Calculated properties

* potassium hafnium fluoride (K<sub>2</sub>HfF<sub>6</sub>) in C2/c, (021) slab: r2SCAN+rVV10 ionization potential (IP) 7.81 eV
* CuCdIn4 in P4/mcc, (100) surface: DFT-r2SCAN (remark: on (100), nearest to In) final-state energy for CO<sub>2</sub> dissociation onto adjacent sites (r2SCAN) 1.20 eV
* YAgSb<sub>2</sub> in P4/nmm, (102) slab: DFT-r2SCAN E<sub>surf</sub> 0.70 J/m²
* Sr<sub>7</sub>Mg<sub>16</sub>CdO<sub>24</sub> in Fmm2: DFT-r2SCAN modulus of elasticity in shear 69 GPa, elastic modulus 173 GPa
* platinum digermanide (PtGe<sub>2</sub>) in Pnnm: r2SCAN+rVV10 magnetic moment per atom 0.00 μB per atom
* Y<sub>5</sub>SbTe<sub>4</sub> in I4/mmm: r2SCAN+rVV10 magnetic moment per atom 0.00 μB per atom
* ordered Gd<sub>3</sub>Ga<sub>0.875</sub>Al<sub>0.125</sub>O<sub>6</sub> in Cm: DFT-r2SCAN cell volume per atom 13.8 Å^3/atom
* CsCl-type MgPd: DFT-r2SCAN cell volume per atom 15.7 Å^3/atom; vs observed: volume = 15.78 Å³/atom (diffraction)